At the r2SCAN level, Mg₂LaPd₂ (space group I4/mmm) shows a ρph(300 K) in the ab plane of 14.29 μΩ·cm, a c-axis electron-phonon resistivity at 300 K of 13.82 μΩ·cm, an electron-phonon coupling parameter of 0.287 and an electron mean free path (EMFP) at 300 K of 10.71 nm.
According to PBEsol+D3, Na₂HOBr (space group P2₁/m) has a cell volume per atom of 16 A^3/atom.
According to PBEsol, MgLaPt2Al2 (space group P-3m1) has a bulk modulus B of 103 GPa.
According to HSE06+BSE, NaLiTe (space group F4̄3m) has an index of refraction n at a wavelength of 589 nm accounting for electron-hole attraction of 2.613.
At the BEEF-vdW level, MgNa₂SnSSe₃ (space group Cm) (remark: doubtful) shows a hole effective mass (harmonic mean over directions) of 1.230 m0.
According to r2SCAN, bismuth niobate (space group I4₁/a) has a hole effective mass (harmonic mean over directions) of 1.263 m0.
According to vdW-DF-cx, calcium hexafluorotitanate (space group Fm3̄m) has a ΔHf of -3.8 eV atom⁻¹.
According to mBEEF, Pb₅Si₂C (space group P3m1) has a cell volume per atom of 28 A^3/atom.
According to r2SCAN, CoNi₂Cu (space group P4/mmm) (in the CoPt₂Cu lattice) has a near-Fermi-level density of states (DOS, window half-width ≈ 0.2 eV) of 0.818 states/eV per atom, a ⟨vF⟩ of 3.431 10⁵ m/s, a spin polarization near the Fermi level of -60.13 % and a largest atomic spin magnetic moment of 2.184 μB.
At the r2SCAN level, Bi2TeO6 (space group Ccce) shows a CBM effective mass of 0.52 m0.
At the LDA level, Cr₃Ge (space group Pm3̄m) shows a lowest ω_opt(Γ) (< 0 if imaginary) of 76.49 cm⁻¹.
According to HSE06, MnRuAl (space group P4/nmm) (in the MnFeAl lattice) (remark: without LO-TO splitting) has a highest-frequency Γ mode without LO–TO splitting of 301 cm⁻¹.
According to PBEsol, antiperovskite Mg₃NAs has a calculated minimum vertical band gap of 1.478 eV.
At the r2SCAN level, LaAg₂Ga₂ (space group I4/mmm) shows an electron-phonon resistivity at 300 K of 19 μΩ·cm.
According to HSE06, hafnium indium carbide (space group R3m) has a near-Fermi-level density of states (DOS, window half-width ≈ 0.2 eV) of 0.183 states/eV per atom and a ⟨vF⟩ of 7.678 10⁵ m/s.
At the PBEsol level, NbSi3CGe3 (space group R3m) shows a bulk modulus B of 100 GPa.
According to DD-RSH-CAM, solid hydrogen peroxide (HO) (space group P41212) (at 4 GPa) has a calculated bandgap energy of 11.0 eV.
At the B3PW91 level, SnSi₇ (space group Amm2) (uniaxially strained by +0.75% along [001]) shows a calculated bandgap energy of 1.2 eV.
At the PBEsol level, silver aluminate (space group P6₃/mmc) ((0001) biaxial strain, ε = -1%) shows a cell volume per atom of 11 A^3/atom. Experimentally, unstrained AgAlO2 (P63/mmc) has a volume of 11.09 Å³/atom (diffraction).
According to SevenNet-l3i5 (machine-learned potential), Li₂SnGeSeS₃ (space group Cm) (remark: doubtful: the cell and its end members may not have kept one structure) has an energy relative to the composition-weighted average of Li₂SnGeS₄ and Li₂SnGeSe₄ in their Cm forms of 5.236 meV/atom.
According to r2SCAN, NbAl (space group Cmmm) has a near-Fermi-level density of states (DOS, window half-width ≈ 0.2 eV) of 0.404 states/eV per atom, a ⟨vF⟩ of 5.956 10⁵ m/s, a GH of 73.05 GPa, an E_Hill of 189.3 GPa, a Poisson's ratio (Voigt–Reuss–Hill average) of 0.295 and an isotropic aggregate VP of 6.487 km s⁻¹.
According to MACE-MPA-0 (machine-learned potential), Na₄IrO₄ (space group C2/m) (remark: without LO-TO splitting) has a highest-frequency Γ mode without LO–TO splitting of 682 cm⁻¹.
According to SCAN+rVV10, NdHI₂ (space group P6₃/mmc) has a total magnetic moment per atom of 0.8 μB/atom.
At the PBEsol level, TiTaGaC (space group P3̄m1) shows a cell volume per atom of 14 A^3/atom.